Computed values

## η-AuSn₄ (Ccce)
PBEsol results
energy of formation: -0.14 eV/atom
measured: AuSn4 (η, Aea2): formation enthalpy -38.7 kJ/mol (273 K)

## HfSn3Se2S6 (C2/m)
r2SCAN+D3(BJ) results
energy of formation: -0.82 eV/atom

## orthorhombic CoNiSi₂Ti₂ (Pmn2₁)
PET-OMat-S (machine-learned potential) results
energy of formation: -0.82 eV/atom

## monoclinic ordered Hf₀.₇₅Zr₀.₂₅S₂ (P2/m), 2D sheet, 1-layer
rev-vdW-DF2 results
remark: doubtful: it includes the strain energy of another functional's geometry
energy of formation: -1.68 eV/atom

## rhombohedral AsP (R3m)
SevenNet-l3i5 (machine-learned potential) results
energy of formation: 0.05 eV/atom

## MgSn2Zn3S3Se3 (P31m)
PBE results
energy of formation: -0.59 eV/atom

## monoclinic As₂Br₂NbV (Cm), 2D sheet, 1-layer
PET-OMat-S (machine-learned potential) results
remark: doubtful: it includes the strain energy of another functional's geometry
energy of formation: -0.42 eV/atom

## CdZnCl4 (C2/m), sheet, 1 layer
MACE-MPA-0+D3(BJ) (machine-learned potential) results
energy of formation: -1.22 eV/atom

## RhS₄Ta, 2D sheet
PBE results
energy of formation: -0.80 eV/atom

## orthorhombic InTi (Imma)
PBEsol results
energy of formation: -0.15 eV/atom

## orthorhombic AgCa (Cmcm)
r2SCAN results
energy of formation: -0.31 eV/atom
measured: formation enthalpy -56 kJ/mol (by solution calorimetry)

## monoclinic Ge₂N₄Sn (P2₁/m)
r2SCAN results
energy of formation: 0.00 eV/atom